Computed values

We ran PET-OMat-S (machine-learned potential) on trigonal C3 Hf1 Ta1 V1 (P-3m1, #164) (-1.6% uniaxial strain along [0001]) and found that its cell volume per atom is 10.8 Å³/atom. Measurements on LiTiS2 (P-3m1) find a volume of 16.03 Å³/atom (diffraction). We ran DFT (PBEsol) on 1T-LiTiS2 (P-3m1) and found that its cell volume per atom is 15.4 Å³/atom. We ran DFT (PBEsol) on orthorhombic Br2 Cs1 I1 Sn1 (Amm2, #38) (+1% uniaxial strain along [001]) and found that its cell parameter a is 6.181 angstrom, its b is 8.083 angstrom, its c lattice constant is 8.217 angstrom, its density is 4.355 g/cm^3, its avg. NN distance r_NN is 3.155 angstrom and its shortest center-to-vertex distance in the Cs coordination polyhedron is 4.042 angstrom. When V2O5 (I4/mmm) is calculated with PBE+D2, the density of electronic states g(E) within roughly 0.2 eV on either side of the Fermi level is 0.294 states/eV per atom. We ran DFT (r2SCAN) on monoclinic Al4 Ir3 (C2/m, #12) (on the lattice of Ni3Al4) and found that its density of electronic states g(E) within roughly 0.2 eV on either side of the Fermi level is 0.358 states/eV per atom. We ran DFT (PBEsol) on cubic O6 Ru2 Sr1 Zr1 (Fm-3m, #225) and found that its formation energy per atom is -1.54 eV atom⁻¹. Experiment gives unstrained SiC (4H, P63mc) a static permittivity of 9.7 (300 K). We ran DFT (PBE) on 4H-SiC (+2% biaxial strain in the (0001) plane) and found that its total (electronic + ionic) dielectric constant is 10.7. We ran DFT (PBE) on Ca2ZrTiO6 (P4/mmm) and found that its formation energy per atom is -3.10 eV atom⁻¹. We ran DFT (PBEsol) on tetragonal Al4 Nb1 Ti3 (P4/mmm, #123) and found that its formation energy per atom is -0.40 eV atom⁻¹. We ran DFT (PBEsol) on orthorhombic Mg1 S3 Zn2 (Pmn2_1, #31) and found that its effective mass of electrons is 0.20 m0. When hexagonal P2 S3 Ti3 (P-62m, #189) (on the lattice of Hf3P2S3) is calculated with DFT (PBEsol), the avg. NN distance r_NN is 2.485 angstrom and the ⟨d⟩ from the Ti site to its 7 NNs is 2.628 angstrom. When PbSrTi2O6 (P4mm) is calculated with DFT (PBEsol), the density is 6.724 g/cm^3, the avg. NN distance r_NN is 2.055 angstrom, the cell parameter a is 3.898 angstrom, the c lattice constant is 7.907 angstrom and the ⟨d⟩ from the Pb site to its 12 NNs is 2.791 angstrom. When monoclinic ordered HgTe0.5Se0.25S0.25 (Cm, #8) is calculated with vdW-DF, the directionally averaged hole effective mass (harmonic mean) is 1.273 m0. We ran DFT (PBEsol) on orthorhombic Pt1 Si1 Zr1 (Pnma, #62) (-1.5% biaxial strain in the (001) plane) and found that its elastic strain energy is 8.613 meV per atom and its average in-plane stress (tensile positive) is -5.795 GPa. When trigonal Hf1 S3 Se1 Sn1 (P3m1, #156) (+2.4% uniaxial strain along [1-100]) is calculated with rev-vdW-DF2, the directionally averaged hole effective mass (harmonic mean) is 0.319 m0, the elastic strain energy is 4.712 meV per atom and the uniaxial normal stress (compression negative) is 2.679 GPa. When K2ClBr (R-3m) (+0.5% biaxial strain in the (0001) plane) is calculated with r2SCAN+D3(BJ), the elastic strain energy is 0.081 meV per atom and the average in-plane stress (tensile positive) is 0.118 GPa.